Compound	Space group	Case	Method	Remark	Result	observed
cubic BaTiO3	Pm-3m	+1% uniaxial strain along [111]	DFT-PBE	-	cell volume per atom 13.2 A^3/atom	unstrained BaTiO3 (Pm-3m): volume 12.89 Å³/atom (diffraction)
Al₂B₂N₃Sb	Amm2	at p = 6 GPa	DFT (LDA)	-	DOS within ~0.2 eV of E_F 0.167 states/eV per atom	-
AlCdInO₄	R3m	under uniaxial strain of +2% in the [0001] direction	DFT-PBE	-	lattice constant a 3.338 Å; c-axis length 27.82 Å; calculated density 5.907 g/cm³; mean nearest-neighbor separation 2.031 Å; shortest center-to-vertex distance in the Al coordination polyhedron 1.877 Å; avg. transverse strain ε_T -0.713 %	-
Al₂BiLaO₆	R32	+2% biaxial strain parallel to (0001)	DFT-PBEsol	-	cell volume per atom 11.2 A^3/atom	-
Fe₃Mn	P4/mmm	-	DFT-PBEsol	-	magnetic moment 1.78 Bohr magnetons per atom	-
La₂MnNiS₆	Fm3̄m	at p = 7.5 GPa	PW91	-	magnetic moment 0.34 Bohr magnetons per atom	-
ordered Sn₀.₅Ge₀.₅SSe	Pm	under uniaxial strain of +0.8% in the [001] direction	DFT (LDA)	without LO-TO splitting	ω_max(Γ) 331 cm^-1	-
ordered Pd₂Ge₀.₅Si₀.₅	P6̄m2	keeping the Ru₄GeSi lattice	r2SCAN+rVV10	-	DOS within ~0.2 eV of E_F 0.401 states/eV per atom	-
ordered MnSe₀.₅Te₀.₅	P6̄m2	keeping the Mn₂STe lattice	DFT-PBE	-	average Fermi velocity 3.479 10⁵ m/s; largest atomic spin magnetic moment 3.828 μ_B	-
AlLaO₄Sr	I4mm	-	DFT-PBEsol	-	formation energy per atom -3.29 eV/atom	-
ordered W₀.₅Mo₀.₅N	P3m1	+0.75% biaxial strain parallel to (0001)	DFT-PBE	-	DOS within ~0.4 eV of E_F 0.395 states/eV per atom; ⟨σ_∥⟩ (tension positive) 4.305 GPa	-
AlGa₅Sb₆	P3m1	-	DFT-PBEsol	-	formation energy per atom -0.10 eV/atom	-
rhombohedral CsGeCl3	R3m	-	DFT-PBE	-	average electron effective mass 0.40 m_e	-
BaCd₂P₂	P3̄m1	-	CHGNet 0.3.0 (machine-learned potential)	-	cell volume per atom 26.4 A^3/atom	-
Ba₂Br₂O	Cmmm	-	RPBE	doubtful	directionally averaged hole effective mass (harmonic mean) 2.250 m_e	-
NNbV	P3m1	-	MACE-MPA-0 (machine-learned potential)	-	formation energy per atom -0.84 eV/atom	-